Simulation summary

| Formula | Space group | System | Method | Remark | Result | measured |
|---|---|---|---|---|---|---|
| orthorhombic SnMgN2 | - | - | DFT-PBEsol | - | atomic volume 13.9 A^3/atom | - |
| TiMo3N4 | P2/m | -2.4% biaxial strain in the (100) plane, other dimensions held | DFT-r2SCAN | - | average nearest-neighbor distance 2.112 angstrom; minimum first-shell distance around N 2.094 angstrom; longest N bond length in the first coordination shell 2.166 angstrom | - |
| YGaO3 | C2/m | - | SevenNet-l3i5 (machine-learned potential) | - | lowest zone-center optical phonon frequency (negative if imaginary) -70.31 cm⁻¹ | - |
| ZrS2 | Fm-3m | - | DFT-PBEsol | - | atomic volume 19.8 A^3/atom | - |
| hexagonal WPI | P-6m2, hexagonal | - | DFT (LDA) | - | total DOS at the Fermi energy 0.547 states/eV per atom | - |
| cubic InCuNiCo | F-43m, cubic | - | RPBE | - | atomic volume 14.1 A^3/atom | - |
| L12 FePd3 | Pm-3m, cubic | - | DFT-r2SCAN | - | atomic volume 14.4 A^3/atom | - |
| bcc In | - | - | DFT (LDA) | - | N(E) within ~0.2 eV of EF 0.482 states/eV per atom | - |
| trigonal Ga2CS | P3m1, trigonal | - | DFT (LDA) | - | E_form -0.11 eV/atom | - |
| wurtzite SiC | - | initialized in the wurtzite phase | DFT-r2SCAN | doubtful: it includes the strain energy of another functional's geometry | energy relative to the P63mc phase 4.21 meV atom⁻¹ | - |
| trigonal MoSSe | P-3m1, trigonal | -1.5% biaxial strain parallel to (0001) | GFN1-xTB (tight binding) | doubtful: it relaxed to a cell whose proportions differ from the given one's by over 8% | lowest zone-center optical phonon frequency (negative if imaginary) 19.33 cm⁻¹ | - |
| tetragonal ordered In0.5Ga0.5N | I-42d, tetragonal | - | PET-OMAD-S (machine-learned potential) | - | energy relative to the P-6m2 phase -274.4 meV atom⁻¹ | - |
| orthorhombic WZrCo2O8 | Amm2, orthorhombic | - | DFT-HSE06 | not the ground state | computed bandgap energy 2.79 eV | - |
| trigonal SnWS4 | P3m1, trigonal | - | optB88-vdW | - | N(E) within ~0.2 eV of EF 0.234 states/eV per atom | - |
| rhombohedral Bi2Te3 | R-3m, rhombohedral | +0.75% biaxial strain parallel to (0001) | HSE06@PBE | - | computed bandgap energy 0.47 eV | unstrained Bi2Te3 (R-3m): optical gap 0.2 eV (infrared transmission and reflection) |
| cubic InN | - | - | PET-OMAD-S (machine-learned potential) | - | Voigt–Reuss–Hill shear modulus 51.68 GPa; isotropic Young's modulus in the Voigt–Reuss–Hill (VRH) scheme 136.9 GPa; energy relative to wurtzite 8.01 meV atom⁻¹; isotropic Poisson ratio (VRH) 0.325; hardness (Vickers, empirical estimate) 7.803 GPa; polycrystalline longitudinal sound velocity 5.383 km/s | InN (P63mc): Vickers hardness 11.2 GPa |
| WZ InP | - | - | DFT (LDA) | without LO-TO splitting | maximum zone-center phonon frequency (no LO-TO splitting) 336 cm⁻¹ | InP (zinc blende, F-43m): highest zone-centre phonon 302 cm⁻¹ (confocal micro-Raman) |
| orthorhombic Ta3Hf4 | Imm2, orthorhombic | at p = 12 GPa | AM05 | - | atomic volume 18.4 A^3/atom | - |
| trigonal ordered Sc0.5Ga0.5N | P3m1, trigonal | lattice fixed to that of InGaN2 | GW (G₀W₀@PBE) | - | computed lowest direct band-gap energy E_dir 2.752 eV | - |
| Sc2BiAlO6 | R3 | - | DFT-PBEsol | - | E_form -2.82 eV/atom | - |
| monoclinic ordered Zr0.25Ti0.75N | C2/m, monoclinic | - | DFT-r2SCAN | - | N(E) within ~0.2 eV of EF 0.394 states/eV per atom | - |
| cubic ZnO | F-43m, cubic | (111) plane strained biaxially by +2%, remaining dimensions unchanged | DFT-PBE | - | average in-plane stress (σxx + σyy)/2 (tensile > 0) 5.659 GPa | - |
| monoclinic VOCl | P2/c, monoclinic | - | SCAN | - | largest on-site spin moment 1.696 μB | ordered moment 1.3 μB (monoclinic low-temperature phase, P112/n, for V, 2 K, neutron powder diffraction) |
| CeNi2Ga2 | I4/mmm | - | DFT-r2SCAN | - | N(E) within ~0.2 eV of EF 1.001 states/eV per atom; spin polarization near EF 11.01 % | - |
| tetragonal LaB2C2 | P4/mbm, tetragonal | - | DFT-r2SCAN | - | N(E) within ~0.2 eV of EF 0.183 states/eV per atom | - |
| monoclinic GeSi2O6 | C2, monoclinic | +0.8% biaxial strain parallel to (100) | PET-OMAD-S (machine-learned potential) | - | atomic volume 13.3 A^3/atom | - |
| tetragonal SnZrBa2O6 | P4/mmm, tetragonal | +0.5% axial strain in the [100] direction | DFT-PBEsol | - | atomic volume 14.4 A^3/atom | - |
| AlSc2N3 | C2/m | - | PET-MAD-S 1.6 (machine-learned potential) | - | atomic volume 10.3 A^3/atom | - |
| orthorhombic Sr3SO6 | Cmcm, orthorhombic | at p = 2 GPa | rSCAN | doubtful | harmonic mean of the directional hole effective masses 1.524 m_0 | - |
| tetragonal Zr2SrBaO6 | P4/mmm, tetragonal | -1.6% biaxial strain parallel to (110) | DFT-PBEsol | - | effective mass of electrons 0.48 m_0 | - |
| AsSb3Se3Te3 | - | two-dimensional crystal | DFT-r2SCAN | doubtful | electron affinity (EA) 4.68 eV | - |
| tetragonal NiWNbSi6 | I4mm, tetragonal | lattice fixed to that of NbWMoSi6 | DFT-PBE | - | N(E) within ~0.2 eV of EF 0.283 states/eV per atom | - |